Computed values

hafnium(IV) silicate in F-43m, using the TiSiO4 cell parameters
functional: B3LYP
calculated energy gap: 6.71 eV
measured: unstrained HfSiO4 (amorphous): band gap 6.0 eV

Ti2SrPbO6 in Pmm2
functional: DFT-PBE
B_0: 59 GPa

In2Au in Fm-3m, (001) plane strained biaxially by -0.5%
functional: DFT-PBE
volume per atom: 24.8 Å3/atom
measured: unstrained In2Au (Fm-3m): volume 22.91 Å³/atom (diffraction)

Au2CdInSn in P-6m2
functional: DFT-PBE
average DOS within approximately ±0.2 eV of the Fermi level: 0.397 states/eV per atom

VTiGe2Si2 in C2, applied [010]–[100] shear of +2.4%
functional: DFT-r2SCAN
⟨d_NN⟩: 2.530 Å
shortest Si–X distance (X in the first shell): 2.501 Å
longest Si–neighbour distance in the first coordination sphere: 3.276 Å

Ga4TeSe2S in P3m1
functional: PBE+D3(BJ)
volume per atom: 25.1 Å3/atom

W2HfN3 in P2/m, using the HfNb2N3 cell parameters
functional: SCAN
average DOS within approximately ±0.4 eV of the Fermi level: 0.447 states/eV per atom

AlGaIn2O6 in R3
functional: DFT-PBEsol
volume per atom: 10.9 Å3/atom

SbVBr8 in P2, (010) plane strained biaxially by -1.5%
functional: PBE+D3(BJ)
volume per atom: 30.0 Å3/atom

GaInO3 II, pressurized to 3 GPa
functional: DFT-PBEsol
effective mass of electrons: 0.20 mₑ

CuAu-ordered GaP0.5As0.5 in P-4m2, (001) plane strained biaxially by -1.6%
functional: GFN1-xTB (tight binding)
volume per atom: 22.8 Å3/atom

ordered GeSe0.5Te0.5 in R-3m
functional: DFT-PBE
C33: 90.96 GPa
C44: 59.43 GPa
ν (Hill average): 0.185
aggregate compressional wave velocity V_P: 4.329 km s⁻¹
S-wave velocity of the polycrystalline material: 2.691 km s⁻¹
elastic-constant Debye temperature T_D: 303.2 K

VWSe4 in P2_1/c, ferromagnetic
functional: RPBE
magnetic moment: 0.22 μ_B/atom

SbGaSe2Te in Cm, (100) plane strained biaxially by -0.5%
functional: vdW-DF-cx
average DOS within approximately ±0.2 eV of the Fermi level: 0.317 states/eV per atom

WSeTe, free-standing 2D crystal, uniaxial strain ε_yy = +2%, y in-plane and ⊥ shortest lattice vector
functional: DFT-PBEsol
electron affinity χ: 3.55 eV

SnMo3 in P6_3/mmc
functional: LAK
average DOS within approximately ±0.2 eV of the Fermi level: 0.474 states/eV per atom

Hf2CaBaO6 in P4/mmm
functional: DFT-PBE
length of lattice vector a: 4.151 Å
unit-cell edge length c: 8.300 Å
calculated density: 7.320 g/cm3
⟨d_NN⟩: 2.231 Å

Al2Cu3Ag3 in R-3m
functional: EAM (force field)
softest optical mode frequency at q = 0 (negative if unstable): 55.32 cm^-1

fcc molybdenum
functional: DFT-PBEsol
average DOS within approximately ±0.2 eV of the Fermi level: 1.244 states/eV per atom
Fermi-surface average of v_F: 5.524 10⁵ m/s

Sn2CdMgO6 in R3, applied [11-20]–[0001] shear of +5.4%
functional: PBE+D3(BJ)
calculated minimum vertical band gap: 1.540 eV

Sb2SeTe2, free-standing 2D crystal, ε_xx = +3%, other strain components zero, x ∥ shortest lattice vector
functional: DFT-r2SCAN
IP: 5.24 eV

CoAgNi2Ge4 in Pm
functional: DFT-PBE
average DOS within approximately ±0.2 eV of the Fermi level: 0.345 states/eV per atom

Nb2MoCN2 in P-6m2
functional: DFT-r2SCAN
volume per atom: 10.8 Å3/atom

NbIrGe in Pnma
functional: DFT-PBE
length of lattice vector a: 6.502 Å
unit-cell parameter b: 3.923 Å
unit-cell edge length c: 7.460 Å
calculated density: 12.49 g/cm3
⟨d_NN⟩: 2.550 Å
shortest Ge–X distance (X in the first shell): 2.469 Å
measured: a = 6.455, b = 3.892, c = 7.411 Å (diffraction, on the paper's own axes)

Cr3Mo3Ge2 in R32
functional: DFT-PBE
average DOS within approximately ±0.2 eV of the Fermi level: 0.679 states/eV per atom

magnesium germanium nitride in P3m1, (0001) plane strained biaxially by -1.5%
functional: DFT (LDA)
volume per atom: 11.4 Å3/atom

AlAuTeSe in Pmm2, pressurized to 4 GPa
functional: PET-OMAD-S+D3(BJ) (machine-learned potential)
volume per atom: 20.8 Å3/atom

Y3AlO6 in R3
functional: DFT-PBE
calculated minimum vertical band gap: 4.674 eV

NiClI, free-standing 2D crystal, under an in-plane biaxial strain of +1.2%
functional: DFT-HSE06
remark: doubtful
magnetic moment: 0.67 μ_B/atom

ScLuSi2O7 in C2
functional: vdW-DF-cx
enthalpy of formation: -3.29 eV per atom

chromium monoarsenide in P6_3/mmc
functional: DFT-r2SCAN
enthalpy of formation: -0.40 eV per atom

Ti3GeO8 in Cm
functional: HSEsol
calculated minimum vertical band gap: 4.491 eV